InGaAlN3 (No. 36) was studied in MACE-MPA-0 (machine-learned potential), where its wavenumber of the lowest-lying optical phonon at the Brillouin zone centre (negative if imaginary) equals 84.06 cm⁻¹. Within DFT (PBEsol), fluorite-type tin dioxide (No. 225) is found to have a formation enthalpy of -1.53 eV/atom. When SnO2 (tetragonal, P42/mnm) is measured, the formation enthalpy is -577.63 kJ/mol (298 K). TiPtSe4 (P-3m1) was studied in PBE+D3(BJ), where its unit cell dimension a equals 3.645 Å, its unit-cell edge length c equals 21.59 Å, its density equals 7.472 g cm⁻³ and its average nearest-neighbor distance equals 2.537 Å. PbHfO3 (Pbam) (+1% uniaxial strain along [010]) was studied in DFT (PBE), where its volume equals 14.4 Å³ per atom. Experimentally, unstrained PbHfO3 (Pbam) has a volume of 14.12 Å³/atom (diffraction). Rb2SnAs2 (Ibam) was studied in DFT (r2SCAN), where its volume equals 36.9 Å³ per atom. Experiment gives it a volume of 36.15 Å³/atom (diffraction). In2SiS (No. 160) was studied in DFT (PBEsol) (remark: doubtful: it includes the strain energy of another functional's geometry), where its formation enthalpy equals -0.07 eV/atom. Ga5AlN6 (No. 156) ([11-20] axis strained uniaxially by +1%) was studied in GFN1-xTB (tight binding), where its energy relative to the unstrained structure equals 0.577 meV atom⁻¹ and its applied uniaxial stress (σ > 0 for tension) equals 1.430 GPa. Within SevenNet-l3i5 (machine-learned potential), Ce2NiSi3 (No. 187) ([11-20] axis strained uniaxially by +3%) is found to have a volume of 19.4 Å³ per atom. Within DFT (PBE), MgSiO3 (R3c) (-3% uniaxial strain along [0001]) is found to have a wavenumber of the lowest-lying optical phonon at the Brillouin zone centre (negative if imaginary) of 252.7 cm⁻¹, an average ε_∞ of 3.348, a mean long-wavelength refractive index of 1.830 and a Δn (n_e − n_o) of -0.008. In experiments on unstrained MgSiO3 (Pbca), the electronic permittivity is 2.76 (along a, 60 K, polarised infrared reflectance). In experiments on unstrained MgSiO3 (clinoenstatite, P21/c), the refractive index is 1.66 (at 589 nm). In experiments on unstrained MgSiO3 (enstatite, Pbca), the size of the birefringence is 0.01 (at 589 nm). Within MACE-MPA-0 (machine-learned potential), AuAgIn3 (No. 5) (remark: without LO-TO splitting) is found to have a maximum zone-center phonon frequency (no LO-TO splitting) of 141 cm⁻¹. Within MS2, rocksalt silver iodide is found to have a volume of 27.7 Å³ per atom. Experimentally, AgI (P6mm) has a volume of 34.45 Å³/atom (diffraction). lanthanum oxyiodide (No. 129) was studied in DFT (PBEsol) (remark: without LO-TO splitting), where its maximum zone-center phonon frequency (no LO-TO splitting) equals 458 cm⁻¹.